First-principles data

Au in No. 225, (001) slab, 16.3 Å thin film / PBEsol / density of electronic states g(E) within roughly 0.2 eV on either side of the Fermi level: 0.267 states/eV per atom
MoWTa2S8 in No. 1, phosphorus at the sulfur position (site 2 of 8), 1 of 16 replaced / PBE / density of electronic states g(E) within roughly 0.4 eV on either side of the Fermi level: 0.465 states/eV per atom
VMnN2 in No. 166 / PBE / density of electronic states g(E) within roughly 0.2 eV on either side of the Fermi level: 0.690 states/eV per atom / mean Fermi speed: 3.569 10⁵ m/s / spin polarization near the Fermi level: 11.25 % / maximum site-projected spin moment: 2.501 μ_B
MoVS4 in P-6m2, neutral S vacancy (next to 3 V), 24-atom cell, from the pure elements / r2SCAN+D3(BJ) (remark: doubtful: it includes the strain energy of another functional's geometry) / defect formation energy: 2.22 eV
HfSSe in P-3m1, sheet, 2 layers / PBE+D3(BJ) / cleavage energy: 0.43 J/m2
ScInN2 in R-3m, neutral Sc-on-In antisite, 32-atom cell, from the pure elements / LDA (remark: doubtful: it includes the strain energy of another functional's geometry) / defect formation energy: -4.33 eV
Sn2GeSi in No. 156 / rSCAN (remark: doubtful: it includes the strain energy of another functional's geometry) / formation energy: 0.14 eV/atom
Cu2NiO4 in Imma / PBE / mean Cu–neighbor distance (4 nearest neighbors): 1.955 Å
TiBiFe2O6 in R3 / WC (remark: not the ground state) / magnetization M: 0.90 μB/atom
WTaSSe3 in No. 156 / rVV10 / lattice constant a: 3.395 Å / unit cell dimension c: 12.80 Å
α-PbO2-type GeO2 in No. 60, (001) slab, 9.7 Å thin film / PBE / ionization energy: 7.51 eV
hexagonal PbPt, (10-10) slab, 15.2 Å thin film / PBE / ⟨dNN⟩: 2.809 Å / film thickness measured between the outermost atomic centers: 13.77 Å / smallest interatomic separation: 2.736 Å
In3GaO6 in No. 146, zirconium at the indium position (site 2 of 3), 1 of 12 replaced / PBEsol / substitutional energy: -4.28 eV
NbTa2N3 in No. 46, (010) slab, 13.4 Å thin film / PBE (remark: doubtful: it includes the strain energy of another functional's geometry) / surface energy γ: 3.19 J/m2
Sc3GaN4 in No. 25, silicon at the gallium position, 1 of 4 replaced / SevenNet-0 (machine-learned potential) / substitutional energy: -1.32 eV
PdNiSi2 in Pmc21, (010) surface, 11.9 Å film / LDA / calculated band gap: 0.00 eV
Mg2H2O3 in P-3m1, sheet, 1 layer / rev-vdW-DF2 / electron affinity (EA): 1.57 eV
HfSnS2Se2 in Pm / LDA (remark: without LO-TO splitting) / highest phonon wavenumber at q = 0 (without LO–TO splitting): 314 cm-1
SnSi2Ge3 in Imm2, (010) surface, 12.1 Å film, hydrogen-capped / PBE (remark: doubtful: it includes the strain energy of another functional's geometry) / E_surf with the bulk solid and H2 molecules as reference states: 0.249 J/m2
Ge2BiSbTe5 in No. 8 / RPBE (remark: doubtful: the gap is so narrow that the bands may be crossed or inverted) / calculated band gap: 0.10 eV
1T-PtSe2 in No. 164, two-dimensional (2D) nanosheet, number of layers: 5 / PBE+D3(BJ) / cleavage energy: 0.72 J/m2
Si2CGe in No. 8, (010) slab, 5.2 Å thin film / PBE / density of electronic states g(E) within roughly 0.2 eV on either side of the Fermi level: 0.204 states/eV per atom
AlNi in No. 166, (10-10) slab, 5.5 Å thin film / PBEsol / E_vac − EF: 4.41 eV [experiment: AlNi (Pm-3m): work function 4.8 eV (single crystal, (110) face)]
pyrochlore Zr2La2O7, hafnium at the zirconium position, 1 of 8 replaced / MACE-MPA-0 (machine-learned potential) / substitutional energy: -0.74 eV